Computed values

## Sr3AlO4F (I4/mcm, No. 140)
HSE06 results
calculated widest gap near the Fermi level: 5.903 eV
calculated gap between filled and empty levels: 5.903 eV

## stannite Cu2HgSnSe4 (I-42m, No. 121), Mg incorporated on the Cu sublattice, 1 in every 8 substituted
HSE06 results
calculated widest gap near the Fermi level: 0.260 eV
calculated gap between filled and empty levels: 0.000 eV
experiment: undoped Cu2HgSnSe4 (stannite, I-42m): band gap = 0.17 eV (300 K, direct)

## K2MnH6 (Fm-3m, No. 225), Bi incorporated on the Mn sublattice, 1 in every 4 substituted
HSE06 results
calculated widest gap near the Fermi level: 1.452 eV
calculated gap between filled and empty levels: 0.554 eV
largest spin moment on one atom: 2.671 μB

## SrTa2O6 (P4/mmm, No. 123)
HSE06 results
calculated widest gap near the Fermi level: 3.632 eV
calculated gap between filled and empty levels: 3.632 eV
experiment: SrTa2O6 (phase not stated): band gap = 4.4 eV (powder)

## CdHg3Zn4Te8 (Pmm2, No. 25), neutral missing Te atom (next to 4 Zn), calculated in a cell of 32 atoms
HSE06 results
calculated widest gap near the Fermi level: 1.368 eV
calculated gap between filled and empty levels: 1.368 eV

## chalcopyrite AgInTe2
HSE06 results
calculated widest gap near the Fermi level: 0.984 eV
calculated gap between filled and empty levels: 0.984 eV
experiment: band gap = 0.96 eV (chalcopyrite)

## Li2InGaTe4 (I-4, No. 82), neutral Ga antisite on the Li site (site 2 of 2), calculated in a cell of 40 atoms
HSE06 results
remark: doubtful
calculated widest gap near the Fermi level: 1.228 eV

## Ca2Al2O5 (Ima2, No. 46), Ta incorporated on the Ca sublattice, 1 in every 8 substituted
r2SCAN+D3(BJ)-ATM results
calculated widest gap near the Fermi level: 2.430 eV
calculated gap between filled and empty levels: 1.199 eV

## Na2ZnO2 (P2_1/c, No. 14), Li incorporated on the Na sublattice (site 1 of 2), 1 in every 16 substituted
HSE06 results
calculated widest gap near the Fermi level: 3.103 eV
calculated gap between filled and empty levels: 3.103 eV

## Mg2FeTaO6 (R3, No. 146)
HSE06 results
remark: not the ground state
calculated widest gap near the Fermi level: 3.780 eV
calculated gap between filled and empty levels: 3.780 eV
largest spin moment on one atom: 4.128 μB

## Sr2CuInO3S (P4/nmm), Ca substituting for Sr (4-fold site), 1 in 8
DD-r2SCANH results
calculated widest gap near the Fermi level: 2.413 eV
calculated gap between filled and empty levels: 2.413 eV
experiment: undoped Sr2CuInO3S (P4/nmm): band gap = 2.29 eV (powder, diffuse reflectance)

## Rb2TeSe2 (Cc, No. 9), neutral missing Rb atom (7-fold site), calculated in a cell of 30 atoms
HSE06 results
remark: doubtful: the run may have ended in a false, metastable or unconverged electronic or spin state
calculated widest gap near the Fermi level: 0.666 eV
largest spin moment on one atom: 0.257 μB

## Zn8S7Se (P-4m2, No. 115), Hg incorporated on the Zn sublattice (site 3 of 4), x_Hg = 12.5%
GW (G₀W₀@PBE) results
calculated widest gap near the Fermi level: 2.131 eV
calculated gap between filled and empty levels: 2.131 eV

## HgZnSeTe (P-4m2, No. 115), Cd incorporated on the Zn sublattice (next to 4 Te), 1 in every 8 substituted
evGW0@r2SCAN results
calculated widest gap near the Fermi level: 0.571 eV
calculated gap between filled and empty levels: 0.571 eV

## MnTiVSe4 (P1, No. 1), Ru incorporated on the Ti sublattice, 1 in every 4 substituted
HISS results
calculated widest gap near the Fermi level: 1.577 eV
calculated gap between filled and empty levels: 1.577 eV
net spin moment of the cell: 0.000 μB
largest spin moment on one atom: 4.604 μB

## KGeH3 (Pmn2_1, No. 31)
HSE06 results
calculated widest gap near the Fermi level: 3.361 eV
calculated gap between filled and empty levels: 3.361 eV

## PtI3 (C2/c, No. 15)
HSE12s results
calculated widest gap near the Fermi level: 1.018 eV
calculated gap between filled and empty levels: 1.018 eV

## wolframite-type InVO4 (P2/c), C substituting for O (4-fold site), 1 in 32
PBEsol results
remark: doubtful
calculated widest gap near the Fermi level: 0.926 eV

## In4Ga4SSe7 (P1), neutral Ga vacancy (site 4 of 4), 32-atom cell
HSE06+D3(BJ) results
calculated widest gap near the Fermi level: 0.851 eV
calculated gap between filled and empty levels: 0.000 eV

## ScSbSe3, Ge substituting for Sb in a sheet, 1 in 4
HSE06 results
calculated widest gap near the Fermi level: 1.050 eV
calculated gap between filled and empty levels: 0.000 eV

## double perovskite Cs2NaTbCl6
HSE06 results
remark: doubtful
calculated widest gap near the Fermi level: 6.210 eV
experiment: Cs2NaTbCl6 (Fm-3m): optical gap = 5.08 eV (nanostructure, UV-vis absorption)

## orthorhombic CuGeO3 (Pmma), Sb substituting for Ge, 12.5% Sb
r2SCAN50 results
remark: not the ground state; doubtful
calculated widest gap near the Fermi level: 3.494 eV
experiment: undoped CuGeO3 (orthorhombic chain germanate, Pmma): band gap = 3.5 eV (optical absorption)

## B7P4AsSb2 (Cm, No. 8), neutral Li interstitial, calculated in a cell of 42 atoms
BLYP results
calculated widest gap near the Fermi level: 0.917 eV
calculated gap between filled and empty levels: 0.000 eV

## InGa7P8 (Amm2), neutral Ga vacancy (site 4 of 4), 32-atom cell
PBEsol results
calculated widest gap near the Fermi level: 0.995 eV
calculated gap between filled and empty levels: 0.000 eV

## anticotunnite Li2S
PBEsol results
calculated widest gap near the Fermi level: 3.750 eV
calculated gap between filled and empty levels: 3.750 eV

## SrB2S4 (P2/m, No. 10), Te incorporated on the S sublattice (site 2 of 2), 1 in every 16 substituted
LDA results
calculated widest gap near the Fermi level: 1.793 eV
calculated gap between filled and empty levels: 1.793 eV

## weberite-type Gd3TaO7 (C222_1, No. 20), Se incorporated on the O sublattice (site 3 of 5), 1 in every 28 substituted
HSE06 results
calculated widest gap near the Fermi level: 3.763 eV
calculated gap between filled and empty levels: 3.763 eV
net spin moment of the cell: 84 μB
largest spin moment on one atom: 6.934 μB

## TeO3 (R-3c), In substituting for Te, 1 in 8
SCAN results
calculated widest gap near the Fermi level: 1.363 eV
calculated gap between filled and empty levels: 0.000 eV
experiment: undoped TeO3 (VF3-type rhombohedral (phase I, beta-TeO3), R-3c): band gap = 3.25 eV (powder)

## Zn2HfO4 (Imma, No. 74), Sb incorporated on the Zn sublattice (4-fold site), 1 in every 8 substituted
DD-PBE0 results
remark: doubtful
calculated widest gap near the Fermi level: 1.489 eV

## In3GaAl3P7 (Imm2, No. 44), Cd incorporated on the In sublattice (site 1 of 3), 1 in every 6 substituted
GAM results
calculated widest gap near the Fermi level: 1.744 eV
calculated gap between filled and empty levels: 0.000 eV

## Ag8Cu8Ti4SeS15 (Cm, No. 8)
HSE06 results
calculated widest gap near the Fermi level: 2.494 eV
calculated gap between filled and empty levels: 2.494 eV

## La3ScO6 (Amm2), F substituting for O (next to 2 Sc), 1 in 18
HSE06 results
calculated widest gap near the Fermi level: 4.441 eV
calculated gap between filled and empty levels: 0.381 eV
net spin moment of the cell: 1 μB
largest spin moment on one atom: 0.103 μB